{"formula": "tetragonal tin(II) oxide", "xc": "rev-vdW-DF2", "average volume per atom [Å³/atom]": 17.9, "observed": "volume = 18.13 Å³/atom (296 K, diffraction)"}
{"formula": "Pb2SnCd2S5", "sg": "R3m", "xc": "B3LYP", "computed Eg^dir [eV]": 1.544}
{"formula": "ordered Nb0.5Ta0.5Mo", "sg": "Fm-3m", "case": "keeping the NbWMo2 lattice", "xc": "DFT-PBEsol", "remark": "without LO-TO splitting", "highest phonon wavenumber at q = 0 (without LO–TO splitting) [cm⁻¹]": 261}
{"formula": "HfPtSi", "sg": "F-43m", "case": "uniaxial strain ∥ [001]: +2%", "xc": "LAK", "average volume per atom [Å³/atom]": 19.0, "observed": "unstrained HfPtSi (Pnma): volume = 15.91 Å³/atom (diffraction)"}
{"formula": "Ga2NP", "sg": "P3m1", "case": "keeping the Al2NP lattice", "xc": "DFT-PBEsol", "mean nearest-neighbor separation [angstrom]": 2.042, "avg. 1NN shell distance (Ga site) [angstrom]": 2.032}
{"formula": "zirconium(III) nitride", "sg": "P63/mmc", "case": "+0.75% equibiaxial strain in (10-10)", "xc": "DFT-PBE", "computed energy band gap [eV]": 0.00, "observed": "unstrained ZrN (phase not stated): band gap = 0 eV (metallic, no gap)"}
{"formula": "Cd2Zn2S3Se", "sg": "P3m1", "xc": "DFT-r2SCAN", "average volume per atom [Å³/atom]": 23.2}
{"formula": "MgRuP2", "sg": "R3m", "case": "pressurized to 3 GPa", "xc": "DFT-PBE", "mean density of states in a window of roughly ±0.2 eV centred on EF [states/eV per atom]": 0.841, "⟨vF⟩ [10⁵ m/s]": 3.472}
{"formula": "Zn3S2Te", "sg": "P3m1", "case": "-2% equibiaxial strain in (0001)", "xc": "Stillinger-Weber (force field)", "E(ε) − E(0) [meV per atom]": 12.83, "average in-plane stress (tensile positive) [GPa]": -4.563}
{"formula": "Mg2SnSiO6", "sg": "Cm", "xc": "AM05", "computed energy band gap [eV]": 2.00}
{"formula": "W2CrOsO12", "sg": "Imm2", "xc": "DFT-PBEsol", "formation enthalpy [eV/atom]": -1.69}
{"formula": "CoNi7Si4", "sg": "P-3m1", "case": "pressurized to 5 GPa", "xc": "DFT-r2SCAN", "average volume per atom [Å³/atom]": 10.4}
{"formula": "thortveitite-type indium digermanate", "sg": "C2/m", "case": "pressurized to 15 GPa", "xc": "HSE06@PBE", "computed energy band gap [eV]": 4.21, "observed": "In2Ge2O7 (C2/m) at ambient pressure: band gap = 4.43 eV"}
{"formula": "GaAlAs2", "sg": "P3m1", "case": "at 20 GPa", "xc": "PBE+D3", "computed Eg^dir [eV]": 1.574}
{"formula": "CuInCl4", "sg": "P2/m", "xc": "DFT (LDA)", "remark": "doubtful", "direction-averaged hole mass mh (harmonic mean) [m_0]": 3.014}
{"formula": "TaTiN2", "sg": "P-6", "case": "+1.5% equibiaxial strain in (0001)", "xc": "DFT-PBEsol", "average volume per atom [Å³/atom]": 11.0}